## AuK3Te2 [R-3c]
r²SCAN+rVV10 results
net magnetic moment: 0.00 μB per atom

## Li2GaGe [Fm-3m]
PBE, from the Fermi surface results
mean plasma frequency: 7.92 eV

## ScY3Zn4 [Im-3m]
linear response in PBEsol results
electron-phonon coupling λ: 0.70

## GeSTe [I212121]
r²SCAN+rVV10 results
static dielectric constant: 10.7

## BaHNSr [P3m1]
DD-r²SCANH with spin-orbit coupling results
excess of the least direct gap over the band gap by DD-r2SCANH: 0.05 eV

## AgI4Sb [Imma]
r²SCAN+rVV10 results
formation energy: -0.31 eV per atom

## ordered Zr0.5Ti0.5Nb [F-43m]
r2SCAN results
volume: 19.1 Å³ per atom

## CsHoTe3Zn [Cmcm]
PBEsol results
lowest frequency by PBEsol among the optical phonons at the zone's centre and the waves that double the cell: 10 cm⁻¹

## Y2Mg2ZnN4 [P63/mmc], temperature: 300
Boltzmann equation in PET-MAD, on a structure that the potential relaxed and DFT didn't results
mean lattice thermal conductivity at 300 K by the Boltzmann equation in a learned potential: 11.12 W/(m K)
lattice thermal conductivity in its best direction at 300 K by the Boltzmann equation in a learned potential: 12.89 W/(m K)
lattice thermal conductivity in its worst direction at 300 K by the Boltzmann equation in a learned potential: 7.59 W/(m K)
ratio of the best direction's lattice thermal conductivity to the worst's at 300 K by the Boltzmann equation in a learned potential: 1.70
mean lattice thermal conductivity with one isotope of each element at 300 K by the Boltzmann equation in a learned potential: 11.55 W/(m K)
mean width of the phonons, as a share of their frequency, at 300 K by the Boltzmann equation in a learned potential: 1.4 %

## CGe3La5 [P63/mcm]
r²SCAN+rVV10 results
volume: 27.0 Å³ per atom

## Ga3Li [Pm-3m]
anisotropic Eliashberg theory in PBEsol results
superconducting temperature by anisotropic Eliashberg theory: 3.4 K

## TlSr2NbO6 [R-3]
HSE06 results
volume: 13.9 Å³ per atom

## TaNb4Sb2Te2 [C2/m]
PBEsol, at 300 K with vibrations results
volume at 300 K with vibrations by PBEsol: 21.14 Å³ per atom

## HSc [P4/nmm]
vdW-DF3-opt2 results
density: 2.89 g/cm³
energy above competing phases: 64 meV/atom
states at Fermi level: 0.69 per eV per atom

## Ga2RuSn [P42/mnm]
r2SCAN results
density: 7.93 g/cm³
energy above competing phases: 174 meV/atom
cohesive energy: 3.96 eV/atom
states at Fermi level: 0.21 per eV per atom

## Cr2S3 [R-3c]
HSE06 results
calculated least direct gap: 1.60 eV
measured: Cr2S3 (R-3): band gap 0.98 eV (powder, UV-Vis absorption)